Within r2SCAN meta-GGA, WFe2Pt in P4/mmm is found to have a Curie Weiss temperature of -1200 K.
Within r2SCAN meta-GGA, Rb3NiO2 in P41212 is found to have a Curie Weiss temperature of 0.43 K.
C10H26Cu3N4O20 in P-1 was studied in r2SCAN+U+rVV10, where its Curie Weiss temperature equals -11 K.
In the lab, Ba2YCu3O7 (Pmmm) shows a Curie-Weiss temperature of -38.7 K (Curie-Weiss fit with temperature-independent term, above Tc, magnetic susceptibility fit). Within r2SCAN meta-GGA, YBCO (Ba2YCu3O7) is found to have a Curie Weiss temperature of -147 K.
Within r2SCAN+U, Fe2HfF8 in I-42m is found to have a Curie Weiss temperature of -21 K.
Within r2SCAN meta-GGA, Hf2Cr3Si in P6_3/mmc (remark: With all its spins parallel, the crystal lies 20 meV per spin above this order in r2SCAN, which is far less than in the model. So its spins don't follow the model, and none of these values can be relied on) is found to have a Curie Weiss temperature of -952 K.
K2RhCl2F4 in I4/mmm was studied in r2SCAN meta-GGA, where its Curie Weiss temperature equals -0.91 K.
Experiment gives RbFe2F6 (Pnma) a Curie-Weiss temperature of -272 K (from the magnetic susceptibility, on a powder). Within r2SCAN+U, RbFe2F6 in Pnma is found to have a Curie Weiss temperature of -188 K.